Mg₃HgSe₄ (R3̄m) by hybrid DFT (HSE06) → calculated smallest direct gap 1.337 eV
Sr2LaTaSe6 (R-3) by TPSSh → calculated smallest direct gap 1.382 eV
NaLi₂BiI₆ (R3), biaxially strained by +3% in the (0001) plane by hybrid DFT (HSE06) → calculated smallest direct gap 3.442 eV
CuBC₄N₄ (P4̄3m), biaxially strained by -2.4% in the (001) plane by r2SCAN+D4 → calculated smallest direct gap 3.567 eV
AuGaI₄ (I4̄), lattice parameters set to AgGaI₄ values by GW (G0W0 from r2SCAN) → calculated smallest direct gap 3.463 eV
LT-TiPtGe by ωB97X → calculated smallest direct gap 6.800 eV
Li₃Lu₂ScS₆ (P3̄1m) by hybrid DFT (HSE06) → calculated smallest direct gap 3.535 eV
Mg₂CdZn₃O₆ (P3m1), biaxially strained by +0.8% in the (101̄0) plane by DD-r2SCANH → calculated smallest direct gap 3.901 eV
CdHg₂Zn₂Te₅ (R3m), lattice parameters set to MgHg₂Zn₂Te₅ values by PBE0-1/3 → calculated smallest direct gap 2.064 eV
In₅GaP₄Sb₂ (C222), +0.5% axial strain in the [010] direction by hybrid DFT (HSE06) → calculated smallest direct gap 0.652 eV, energy relative to the unstrained cell 0.127 meV/atom, uniaxial stress, positive in tension 0.294 GPa
Be₂Ge₂P₃Bi (C2) by DD-r2SCANH → calculated smallest direct gap 1.228 eV
chalcopyrite MgSiAs₂, (110) biaxial strain, ε∥ = -3%, ε⊥ = 0 by sX-LDA → calculated smallest direct gap 1.334 eV; vs observed: unstrained MgSiAs2 (I-42d): band gap 1.83 eV